First-principles data

DFT (LDA) run on Al3Pt2 (P-3m1), P = 4 GPa finished: density of states within about 0.2 eV of the Fermi level = 0.167 states/eV per atom
PET-OMAD-S (machine-learned potential) run on Sn4SiGe3 (Cm), +1.5% biaxial strain in the (001) plane finished: volume = 28.6 Å³ per atom
DFT-PBE run on HfSnS4 (P3m1), +2% biaxial strain in the (0001) plane finished: hole mass (harmonic mean over directions) = 0.730 m_e
DFT-PBE run on CdSnO3 (R32), +3% biaxial strain in the (11-20) plane (remark: doubtful: the gap is so narrow that the bands may be inverted) finished: electron effective mass = 0.13 electron masses
DFT-PBEsol run on SnHf2GeO8 (Cmmm), biaxial ε_∥ = +1%, (001) plane finished: volume = 11.8 Å³ per atom
r2SCAN+D4 run on Bi2OSBr2 (P-4m2) (remark: doubtful) finished: hole mass (harmonic mean over directions) = 0.755 m_e
DFT-PBE run on Al2GaPAs2 (I-4m2), biaxially strained by +3% in the (001) plane, cell otherwise fixed finished: mean distance to the nearest neighbour = 2.489 Å, shortest distance from Ga to its first shell of neighbours = 2.528 Å, longest distance from Ga to its first shell of neighbours = 2.528 Å
PBE+U run on V2Sr3O6 (C2/m) finished: magnetic moment = 0.36 μB per atom
AM05 run on vacancy-ordered double perovskite Cs2SnCl6 (Fm-3m) finished: theoretical band gap = 2.82 eV; vs experimental value: optical gap 4.89 eV (powder, diffuse reflectance)
PBE+D3(BJ) run on Mo3ReS8 (Imm2), +1.5% biaxial strain in the (010) plane finished: lattice constant a = 3.180 Å, lattice constant b = 23.93 Å, lattice constant c = 5.536 Å, density = 5.758 g/cm³, mean distance to the nearest neighbour = 2.398 Å, shortest distance from Mo to its first shell of neighbours = 2.400 Å
GFN1-xTB (tight binding) run on In3GaN4 (Pm), +2% uniaxial strain along [010] finished: energy relative to the unstrained cell = 1.843 meV/atom, uniaxial stress, positive in tension = 1.836 GPa
SevenNet-0 (machine-learned potential) run on ordered Zr0.5Ti0.5Si (P2_1/m) finished: volume = 16.4 Å³ per atom
DFT-PBE run on Ni2TlS2 (I4/mmm) finished: resistivity times mean free path, ρλ (along c) = 28.33 10⁻¹⁶ Ω m²
DFT-PBE run on SnHfSi2O8 (I-4m2) finished: volume = 11.0 Å³ per atom
DFT-PBE run on ZnSnPSb (I212121), on the lattice of ZnSnPAs (remark: doubtful: the gap is so narrow that the bands may be crossed or inverted) finished: theoretical band gap = 0.11 eV
PBE+D3(BJ) run on ZrHf2Se6 (P-3m1), biaxial ε_∥ = +1.6%, (0001) plane finished: volume = 24.9 Å³ per atom
PBE0@PBE run on GeSnO3 (Pm-3m) finished: theoretical smallest direct gap = 4.386 eV
DFT (r2SCAN) run on PbHgO3 (R32), biaxial ε_∥ = -2%, (0001) plane finished: lattice constant a = 5.725 Å, lattice constant c = 15.26 Å, density = 10.48 g/cm³, mean distance to the nearest neighbour = 2.197 Å, shortest distance from Hg to its first shell of neighbours = 2.238 Å, longest distance from Hg to its first shell of neighbours = 2.238 Å
PET-OMat-S (machine-learned potential) run on ZrBaS3 (P6_3/mmc) finished: volume = 26.0 Å³ per atom
DFT-PBEsol run on Pd (Fm-3m) finished: volume = 14.5 Å³ per atom; vs experimental value: volume 14.75 Å³/atom (diffraction)
r2SCAN+D3(BJ) run on MgCdPI (P3m1), +0.5% biaxial strain in the (0001) plane finished: volume = 30.9 Å³ per atom
DFT (r2SCAN) run on GeSiO3 (Pm-3m) finished: volume = 9.2 Å³ per atom
DFT (LDA) run on TiN (Fm-3m), same cell size and shape as ScN finished: bulk modulus = 134 GPa; vs experimental value: unstrained TiN (Fm-3m): bulk modulus 282 GPa (powder, radial X-ray diffraction in a diamond-anvil cell at 54.7 degrees)
DFT-PBEsol run on Nb3AsP2 (Cm) finished: formation energy = -0.98 eV per atom
DFT-PBE run on W2Nb (Fmmm) finished: lattice constant a = 3.214 Å, lattice constant b = 4.543 Å, lattice constant c = 13.70 Å, density = 15.29 g/cm³, mean distance to the nearest neighbour = 2.750 Å
PBE+D3(BJ) run on rhombohedral MoS2, biaxial ε_∥ = -1.5%, (0001) plane (remark: without LO-TO splitting) finished: highest zone-center phonon = 470 cm⁻¹; vs experimental value: unstrained MoS2 (P63/mmc): highest zone-centre phonon 470 cm⁻¹ (300 K, infrared reflectivity)
MACE-MPA-0 (machine-learned potential) run on SnTiPb2O6 (Pmm2), biaxially strained by +1.5% in the (010) plane, cell otherwise fixed finished: energy relative to the unstrained cell = 4.176 meV/atom, mean in-plane stress, positive in tension = 3.075 GPa
DFT-PBEsol run on HfZnCu2Se4 (I-4), +2% uniaxial strain parallel to [001] finished: volume = 22.5 Å³ per atom
DFT (r2SCAN) run on TiHfSr2O6 (Amm2), starting from the Amm2 structure (remark: doubtful) finished: electron effective mass = 2.87 electron masses
DFT (r2SCAN) run on FePS3 (C2/m), biaxial ε_∥ = -1.2%, (001) plane (remark: not the ground state) finished: largest spin moment on one atom = 3.291 μB; vs experimental value: unstrained FePS3 (monoclinic layered, C2/m): ordered moment 4.52 μB (single crystal, for Fe, 2 K, single-crystal neutron diffraction)
PET-OMAD-S (machine-learned potential) run on VWCP (R3m) finished: bulk modulus = 228 GPa
GFN1-xTB (tight binding) run on MoNbS4, sheet, +1% in-plane uniaxial strain perpendicular to the shortest lattice vector finished: theoretical band gap = 0.00 eV